At the HSE06 level, NaCuHgSiS4 (I-4) shows a volume per atom of 22 A^3/atom.
Experimentally, unstrained Mn2CoGe (F-43m) has a saturation moment per atom of 0.7475 μB (polycrystal, 5 K, SQUID). According to GGA-PBEsol, Mn2CoGe (P4/mmm) (-1.5% biaxial strain in the (001) plane) has a net magnetization of 1.2 μ_B/atom.
At the rSCAN level, LuRu (Pm-3m) shows an average DOS within approximately ±0.2 eV of the Fermi level of 0.883 states/eV per atom and an average electron speed at the Fermi level of 5.606 10⁵ m/s.
At the GGA-PBEsol level, La6In2N (Fm-3m) shows a Poisson's ratio (Hill) of 0.235, a longitudinal acoustic velocity (polycrystalline average) of 3.369 km/s, an aggregate shear-wave velocity VS of 1.982 km/s and a Debye temperature from elastic constants of 214.0 K.
At the r²SCAN level, ordered In0.25Al0.75As0.5P0.5 (P3m1) shows a mh* (harmonic average over directions) of 0.343 m_e.
According to r²SCAN, W2Ru5Ni (Amm2) (-2% biaxial strain in the (001) plane) (remark: doubtful) has a strain-induced change in total energy of 21.79 meV per atom.
At the AM05 level, La4PtZn2Pd (Pmm2) shows a theoretical E_gap of 0.0 eV.
At the r²SCAN level, Mg3BN3 (P4/mmm) (+1.5% biaxial strain in the (100) plane, other dimensions held) shows a softest optical mode frequency at q = 0 (negative if unstable) of 150.4 cm^-1.
According to r²SCAN, HfRu4Zn2Ge (P4/mmm) has an average DOS within approximately ±0.2 eV of the Fermi level of 0.920 states/eV per atom, a Voigt–Reuss–Hill shear modulus of 97.28 GPa, an E_Hill of 253.5 GPa, an elastic constant C11 of 351.4 GPa, an elastic constant C12 of 120.3 GPa and an elastic constant C13 of 167.6 GPa.
At the LAK level, HfPt2 (I4/mmm) shows a volume per atom of 18 A^3/atom.
According to OFR2, ZrRhAs (P4/nmm) has a volume per atom of 20 A^3/atom.
At the r2SCAN+rVV10 level, ordered Mg0.5Hg0.5SnSb2 (I-4) shows a theoretical E_gap of 0.0 eV.